[rev-vdW-DF2] MgScAl6 (P4/mmm): atomic volume = 17.4 Å³ per atom
[WC] Co3Pd (P-6m2), spins ferromagnetic: atomic volume = 11.7 Å³ per atom
[HSE06] SnNi3 (I4/mmm): atomic volume = 12.5 Å³ per atom [measured: SnNi3 (Fm-3m): volume = 13.37 Å³/atom (diffraction)]
[PBEsol] InGa4P4Sb (Imm2), biaxial ε∥ = +1%, (001) plane: atomic volume = 22.7 Å³ per atom